DFT results

formula & space group & method & cell volume per atom [Å^3/atom] & measured \\
\hline
zirconium disilicide & P6$_4$22, No. 181 & HISS+SOC & 16 & ZrSi2 (Cmcm): volume = 16.79 Å³/atom (diffraction) \\
Ba3P2O2Se6 & P-3m1 & DFT (PBEsol) & 27 & - \\